First-principles data

gamma-Ni2O4Si; r2SCAN0; calculated band-gap energy: 6.80 eV
alpha-Cl9Cs3Sb2 [No. 150]; rVV10; atomic volume: 32.3 Å^3/atom; vs lab value: volume = 33.68 Å³/atom (diffraction)
ε-FeSi [P213]; OFR2; atomic volume: 10.7 Å^3/atom
fluorite O2Tb, 4f in valence; RPBE; formation enthalpy: -2.84 eV per atom; vs lab value: formation enthalpy = -972 kJ/mol, or -3.36 eV/atom (fluorite)
CKN [No. 59]; r2SCANh; calculated E_g^dir: 6.86 eV
C54 Si2Ti; r2SCAN0; cell parameter a: 4.756 Å; unit-cell parameter b: 8.190 Å; unit cell dimension c: 8.445 Å; vs lab value: a = 4.8, b = 8.27, c = 8.55 Å (quoted from Rosenkranz and Frommeyer, on the paper's own axes)
hexagonal perovskite Ba5Nb4O15; rVV10; atomic volume: 14.7 Å^3/atom; vs lab value: volume = 14.28 Å³/atom (298 K, diffraction)
calcium tantalum oxide (CaTa4O11) [No. 182], based on the r2SCAN crystal structure; mTASK; calculated band-gap energy: 4.73 eV; vs lab value: band gap = 4.5 eV (optical transmission)
K2O4S [No. 62]; optB88-vdW; bulk modulus B_0: 36 GPa
L21 AlHfNi2; revPBE+D3; formation enthalpy: -0.64 eV per atom; vs lab value: formation enthalpy = -232.8 kJ/mol (high-temperature direct synthesis calorimetry)
corundum-type O3Rh2; r2SCAN+rVV10; atomic volume: 10.5 Å^3/atom
sillenite-type Bi12O20Si; HSE06; atomic volume: 15.9 Å^3/atom; vs lab value: volume = 15.63 Å³/atom (diffraction)